DFT results

HSE06 predicts that trigonal MgZn$_2$O$_3$ (space group P3m1) (33% unlike-species pairs, P3m1 ordering) has a theoretical band gap of 3.01 eV. Measurements on MgZn2O3 (alloy, P63mc) find a band gap of 3.99 eV (film, optical transmission). PBE+D4 gives a free-standing 2D crystal of indium(II) sulfide (InS) a theoretical band gap of 1.90 eV. LDA predicts that hexagonal Pd$_3$Si$_2$ (space group P$\bar{6}$m2) has a theoretical band gap of 0.00 eV. PBEsol gives cubic Mg$_4$PbSiO$_8$ (space group F$\bar{4}$3m) a theoretical band gap of 1.72 eV.